optB86b-vdW predicts that a 2D form of Ge2SSe [#11] (1L) has an ionization potential of 4.91 eV. As measured, Ge2SSe (alloy, Pnma) has an ionisation energy of 5.6 eV (XPS).
PET-OMAD-S (machine-learned potential) gives antimony substituting for germanium in GeSi7 [#25] (1 out of 4) a substitution energy of 0.84 eV.
DFT-PBE gives FePd6Au [#123] a density of states within about 0.4 eV of the Fermi level of 0.962 states/eV per atom, a spin polarisation near the Fermi level of -29.32 % and a largest spin moment on one atom of 3.291 μB.
DFT-PBEsol gives a thin film exposing the (110) face of BP (approximately 10 Å thick) an electron affinity of 5.17 eV.
optB88-vdW predicts that AgAl [#166] has a volume of 17.3 Å³ per atom.
DFT-PBE gives the (100) surface plane of Bi2O2Te [#139] (3.9 Å thick) an ionization potential of 4.49 eV.
GW (G₀W₀@PBE) predicts that B2SbAs [#115] has a theoretical band gap of 1.19 eV.
DFT-PBE gives the (010) surface plane of YHfCoNi [#26] (5.1 Å thick) a work function of 3.02 eV.
DFT-PBEsol predicts that a neutral phosphorus antisite on the boron site (site 4 of 4) in GaB4P5 [#8] (periodic cell with 30 atoms) has a theoretical gap between filled and empty levels of 0.000 eV.
PBE+D3(BJ) gives a neutral Zn-on-Sn antisite in SnZnSe2 [R3m] (28-atom cell) a mean outward shift of the defect site's first shell of neighbours of 0.077 Å and a largest shift of a host atom of 0.158 Å.
DFT-PBE predicts that Sn substituting for Al (next to 8 Al, 3 Nb and 1 Ta) in TaNbAl6 [C2/m] (1 in 18) (remark: doubtful: it includes the strain energy of another functional's geometry) has a substitution energy of 1.16 eV.
DFT-PBEsol predicts that the (100) surface of ZrTiN [Pmn21] (4.8 Å film) (remark: doubtful: it includes the strain energy of another functional's geometry) has a surface energy of 2.57 J/m².